We ran BLYP on the rubidium sodium phosphide Rb2NaP [No. 194] and found that its elastic stiffness coefficient c33 is 11.69 GPa, its elastic stiffness coefficient c44 is 8.92 GPa, its νH is 0.275, its polycrystalline longitudinal elastic wave velocity vl is 2.971 km s⁻¹, its aggregate shear-wave velocity VS is 1.655 km s⁻¹ and its Debye temperature from elastic constants is 164.2 K.
We ran PBEsol on intermetallic Ta2AgAl3 [No. 194] and found that its elastic stiffness coefficient c33 is 339.4 GPa, its elastic stiffness coefficient c44 is 99.17 GPa, its νH is 0.241, its polycrystalline longitudinal elastic wave velocity vl is 5.594 km s⁻¹, its aggregate shear-wave velocity VS is 3.267 km s⁻¹ and its Debye temperature from elastic constants is 431.6 K.
When intermetallic Mg4NiAu2 [No. 166] is calculated with PBEsol, the elastic stiffness coefficient c33 is 117.6 GPa, the elastic stiffness coefficient c44 is 30.63 GPa, the νH is 0.329, the polycrystalline longitudinal elastic wave velocity vl is 4.000 km s⁻¹, the aggregate shear-wave velocity VS is 2.018 km s⁻¹ and the Debye temperature from elastic constants is 257.8 K.
We ran r2SCAN on Ir2PtAl3 [P4/mmm] and found that its elastic stiffness coefficient c33 is 276.6 GPa, its elastic stiffness coefficient c44 is 109.4 GPa, its νH is 0.308, its polycrystalline longitudinal elastic wave velocity vl is 5.264 km s⁻¹, its aggregate shear-wave velocity VS is 2.775 km s⁻¹ and its Debye temperature from elastic constants is 385.0 K.
When Zr6AlAs2 [P-62m] is calculated with r2SCAN, the elastic stiffness coefficient c33 is 174.4 GPa, the elastic stiffness coefficient c44 is 78.28 GPa, the νH is 0.269, the polycrystalline longitudinal elastic wave velocity vl is 5.711 km s⁻¹, the aggregate shear-wave velocity VS is 3.210 km s⁻¹ and the Debye temperature from elastic constants is 389.3 K.
When the calcium zinc germanide CaZnGe [No. 187] is calculated with PBEsol, the elastic stiffness coefficient c33 is 63.32 GPa, the elastic stiffness coefficient c44 is 31.71 GPa, the νH is 0.208, the polycrystalline longitudinal elastic wave velocity vl is 4.855 km s⁻¹, the aggregate shear-wave velocity VS is 2.947 km s⁻¹ and the Debye temperature from elastic constants is 349.8 K.
When Sc4GeN3 [No. 194] is calculated with HSE06, the elastic stiffness coefficient c33 is 324.7 GPa, the elastic stiffness coefficient c44 is 116.9 GPa and the νH is 0.203.
We ran rVV10 on GeSb4Se4 [P-3m1] and found that its elastic stiffness coefficient c33 is 44.99 GPa, its elastic stiffness coefficient c44 is 27.83 GPa and its νH is 0.253.
When the silver zinc bromide Ag2ZnBr4 [No. 111] is calculated with r2SCAN, the elastic stiffness coefficient c33 is 21.83 GPa, the elastic stiffness coefficient c44 is 8.04 GPa, the maximum zone-centre vibrational frequency of the computational cell is 207.7 cm⁻¹, the νH is 0.382, the polycrystalline longitudinal elastic wave velocity vl is 2.145 km s⁻¹ and the aggregate shear-wave velocity VS is 0.939 km s⁻¹.
We ran PBEsol on HfPdCuSi2 [I-4m2] and found that its elastic stiffness coefficient c33 is 281.3 GPa, its elastic stiffness coefficient c44 is 82.59 GPa, its νH is 0.323, its polycrystalline longitudinal elastic wave velocity vl is 5.384 km s⁻¹, its aggregate shear-wave velocity VS is 2.751 km s⁻¹ and its Debye temperature from elastic constants is 375.4 K.
We ran PBEsol on intermetallic Ir4Rh4Ni [No. 139] and found that its elastic stiffness coefficient c33 is 508.9 GPa, its elastic stiffness coefficient c44 is 224.0 GPa, its νH is 0.265, its polycrystalline longitudinal elastic wave velocity vl is 5.811 km s⁻¹, its aggregate shear-wave velocity VS is 3.286 km s⁻¹ and its Debye temperature from elastic constants is 457.8 K.
We ran PBEsol on intermetallic BaSr2Bi2 [No. 164] and found that its elastic stiffness coefficient c33 is 24.19 GPa, its elastic stiffness coefficient c44 is 19.16 GPa, its maximum zone-centre vibrational frequency of the computational cell is 113.1 cm⁻¹, its energy of mixing ΔE_mix (reference states: Sr3Bi2 and Ba3Bi2, both in space group P-3m1) is -9.696 meV/atom, its νH is 0.289 and its polycrystalline longitudinal elastic wave velocity vl is 2.716 km s⁻¹.
When Ti2V2CN3 [No. 166] is calculated with PBEsol, the elastic stiffness coefficient c33 is 535.0 GPa, the elastic stiffness coefficient c44 is 225.3 GPa, the νH is 0.242, the polycrystalline longitudinal elastic wave velocity vl is 9.921 km s⁻¹, the aggregate shear-wave velocity VS is 5.789 km s⁻¹ and the Debye temperature from elastic constants is 919.3 K.
We ran PBEsol on In5As2Sb3 [R-3m] and found that its elastic stiffness coefficient c33 is 78.93 GPa, its elastic stiffness coefficient c44 is 35.71 GPa, its νH is 0.342, its polycrystalline longitudinal elastic wave velocity vl is 3.567 km s⁻¹, its aggregate shear-wave velocity VS is 1.749 km s⁻¹ and its Debye temperature from elastic constants is 198.7 K.
When intermetallic Ti5Ru4Cu [No. 83] is calculated with PBEsol, the elastic stiffness coefficient c33 is 379.9 GPa, the elastic stiffness coefficient c44 is 86.25 GPa, the νH is 0.322, the polycrystalline longitudinal elastic wave velocity vl is 6.262 km s⁻¹, the aggregate shear-wave velocity VS is 3.211 km s⁻¹ and the Debye temperature from elastic constants is 443.3 K.
When intermetallic Zr2V3W [No. 166] is calculated with PBEsol, the elastic stiffness coefficient c33 is 242.1 GPa, the elastic stiffness coefficient c44 is 37.99 GPa and the νH is 0.399.
When Ni9Si2Sb [P4/mmm] is calculated with HSE06, the elastic stiffness coefficient c33 is 314.9 GPa, the elastic stiffness coefficient c44 is 115.1 GPa and the νH is 0.303.
We ran PBEsol on the hafnium molybdenum nitride HfMoN [No. 129] and found that its elastic stiffness coefficient c33 is 492.7 GPa, its elastic stiffness coefficient c44 is 122.8 GPa, its νH is 0.264, its polycrystalline longitudinal elastic wave velocity vl is 6.210 km s⁻¹, its aggregate shear-wave velocity VS is 3.518 km s⁻¹ and its Debye temperature from elastic constants is 496.5 K.
When the strontium tantalum oxide Sr2TaO4 [No. 139] is calculated with PBEsol, the elastic stiffness coefficient c33 is 255.2 GPa, the elastic stiffness coefficient c44 is 52.01 GPa, the νH is 0.303, the polycrystalline longitudinal elastic wave velocity vl is 5.782 km s⁻¹, the aggregate shear-wave velocity VS is 3.074 km s⁻¹ and the Debye temperature from elastic constants is 420.9 K.
When La2Ta2O5Se2 [No. 139] is calculated with PBEsol, the elastic stiffness coefficient c33 is 166.1 GPa, the elastic stiffness coefficient c44 is 37.03 GPa, the νH is 0.291, the polycrystalline longitudinal elastic wave velocity vl is 5.174 km s⁻¹, the aggregate shear-wave velocity VS is 2.809 km s⁻¹ and the Debye temperature from elastic constants is 360.9 K.
We ran PBEsol on Nb4AuSiC2 [P-6m2] and found that its elastic stiffness coefficient c33 is 311.9 GPa, its elastic stiffness coefficient c44 is 109.2 GPa, its νH is 0.323, its polycrystalline longitudinal elastic wave velocity vl is 6.046 km s⁻¹, its aggregate shear-wave velocity VS is 3.091 km s⁻¹ and its Debye temperature from elastic constants is 426.0 K.
We ran PBEsol on Ti4C2PSe [No. 187] and found that its elastic stiffness coefficient c33 is 360.0 GPa, its elastic stiffness coefficient c44 is 173.7 GPa, its νH is 0.214, its polycrystalline longitudinal elastic wave velocity vl is 8.284 km s⁻¹, its aggregate shear-wave velocity VS is 4.995 km s⁻¹ and its Debye temperature from elastic constants is 706.0 K.
When Ta3Nb4C2N5 [No. 156] is calculated with PBEsol, the elastic stiffness coefficient c33 is 824.0 GPa, the elastic stiffness coefficient c44 is 192.9 GPa and the νH is 0.235.
We ran PBEsol on the magnesium lead fluoride Mg2PbF6 [No. 162] and found that its elastic stiffness coefficient c33 is 86.43 GPa, its elastic stiffness coefficient c44 is 39.84 GPa, its νH is 0.319, its polycrystalline longitudinal elastic wave velocity vl is 4.809 km s⁻¹, its aggregate shear-wave velocity VS is 2.482 km s⁻¹ and its Debye temperature from elastic constants is 344.2 K.
When the sodium zinc gallium oxide NaZn2GaO4 [No. 121] is calculated with PBEsol, the elastic stiffness coefficient c33 is 109.6 GPa, the elastic stiffness coefficient c44 is 62.60 GPa, the maximum zone-centre vibrational frequency of the computational cell is 629.7 cm⁻¹, the νH is 0.362, the polycrystalline longitudinal elastic wave velocity vl is 5.749 km s⁻¹ and the aggregate shear-wave velocity VS is 2.674 km s⁻¹.
When intermetallic ZrTi3Mn2 [No. 123] is calculated with HSE06, the elastic stiffness coefficient c33 is 216.3 GPa, the elastic stiffness coefficient c44 is 52.06 GPa and the νH is 0.298.
When intermetallic Zr2Nb3Fe [No. 166] is calculated with HSE06, the elastic stiffness coefficient c33 is 245.5 GPa, the elastic stiffness coefficient c44 is 63.92 GPa and the νH is 0.328.
As measured, PdPb2 (I4/mcm) has a Debye temperature of 152 K (calorimetric, low-temperature specific heat). We ran r2SCAN on intermetallic PdPb2 [No. 140] and found that its elastic stiffness coefficient c33 is 103.5 GPa, its elastic stiffness coefficient c44 is 12.87 GPa, its νH is 0.382, its polycrystalline longitudinal elastic wave velocity vl is 2.853 km s⁻¹, its aggregate shear-wave velocity VS is 1.247 km s⁻¹ and its Debye temperature from elastic constants is 146.1 K.
We ran PBEsol on the ruthenium aluminum silicide RuAl6Si2 [No. 189] and found that its elastic stiffness coefficient c33 is 157.8 GPa, its elastic stiffness coefficient c44 is 55.46 GPa, its νH is 0.263, its polycrystalline longitudinal elastic wave velocity vl is 7.085 km s⁻¹, its aggregate shear-wave velocity VS is 4.019 km s⁻¹ and its Debye temperature from elastic constants is 531.1 K.
When intermetallic SrMgTiPt2 [No. 119] is calculated with PBEsol, the elastic stiffness coefficient c33 is 149.3 GPa, the elastic stiffness coefficient c44 is 26.70 GPa, the νH is 0.364, the polycrystalline longitudinal elastic wave velocity vl is 3.889 km s⁻¹, the aggregate shear-wave velocity VS is 1.799 km s⁻¹ and the Debye temperature from elastic constants is 219.8 K.
We ran PBEsol on the silver germanide Ag8Ge [No. 139] and found that its elastic stiffness coefficient c33 is 138.1 GPa, its elastic stiffness coefficient c44 is 47.46 GPa, its νH is 0.380, its polycrystalline longitudinal elastic wave velocity vl is 3.868 km s⁻¹, its aggregate shear-wave velocity VS is 1.701 km s⁻¹ and its Debye temperature from elastic constants is 223.7 K.
When La3Ni2N3P2 [No. 139] is calculated with PBEsol, the elastic stiffness coefficient c33 is 337.4 GPa, the elastic stiffness coefficient c44 is 82.48 GPa, the νH is 0.272, the polycrystalline longitudinal elastic wave velocity vl is 6.199 km s⁻¹, the aggregate shear-wave velocity VS is 3.469 km s⁻¹ and the Debye temperature from elastic constants is 465.2 K.